Computed values

formula, space group, system, method, remark, conduction-band effective mass [m_0], measured
tetragonal PbZrO3, "P4mm, No. 99", -1% (001) biaxial strain, PBEsol, -, 0.33, -
trigonal Cd2MgS3, "P3m1, No. 156", -, LDA (VWN), -, 0.15, -
CsRbGe2I6, P4/mmm, -, PBEsol, doubtful: the gap is so narrow that the bands may be inverted, 0.06, -
SnPbHf2O6, Amm2, -1% biaxial strain in the (010) plane, r2SCAN, -, 0.34, -
orthorhombic TiSiO4, "Cmmm, No. 65", -, LAK, -, 0.95, -
rhombohedral YZnGaO4, "R3m, No. 160", -, PBEsol, -, 0.34, -
rhombohedral KSe3Cl, "R3m, No. 160", -, LDA, -, 1.17, -
beta-GeBr4, -, -, LDA, -, 1.57, -
cubic ZnO, "F-43m, No. 216", +3.6% [001]/[110] shear strain, PBE+D4+U, -, 0.19, unstrained ZnO (P63mc): electron mass 0.24 mₑ
orthorhombic ordered Sn0.5Ge0.5N, "Ima2, No. 46", -, r2SCAN, -, 0.26, -
rhombohedral ordered ScGa0.5Al0.5O3, "R3, No. 146", -, r2SCAN, doubtful, 0.74, -
cubic KBiTi2O6, "Fm-3m, No. 225", at a pressure of 8 GPa, r2SCAN, -, 0.30, -
In3AlP3As, P3m1, -, PBEsol, -, 0.07, -
zinc-blende GaN, "F-43m, No. 216", -, LDA, -, 0.16, "electron mass 0.15 m_e (zincblende, band edge)"
hexagonal CsBa2PI2, "P-6m2, No. 187", +1.12% [0001]/[11-20] shear strain, PBE+D3, -, 0.32, -
monoclinic ordered W0.5Mo0.5SSe, "Pm, No. 6", -, GFN1-xTB (tight binding), -, 0.85, -
beta-quartz SiO2, -, at a pressure of 10 GPa, PBE+D3(BJ), -, 0.53, "SiO2 (amorphous): electron mass 0.5 m_e (film, tunnelling effective mass, thermally grown thin oxide, Fowler-Nordheim tunnelling)"
monoclinic Ga2AlBN4, "Pm, No. 6", -, MS2, -, 0.33, -
orthorhombic ScPb2TaO6, "Pmm2, No. 25", +2% uniaxial strain parallel to [001], r2SCAN, -, 0.36, -
trigonal HfGeSi2O8, "P3m1, No. 156", at a pressure of 3 GPa, r2SCAN, -, 0.62, -
trigonal HfZrSnO6, "P3m1, No. 156", -, PBE, -, 0.67, -
trigonal ordered In0.5Ga0.5S0.25Se0.75, "P3m1, No. 156", +2% (0001) biaxial strain, SCAN, -, 0.13, -
orthorhombic GeZrO4, "Cmmm, No. 65", -, LDA, -, 0.38, -
orthorhombic ordered Ga0.75Al0.25P, "Amm2, No. 38", -2% (001) biaxial strain, PBE, -, 0.40, -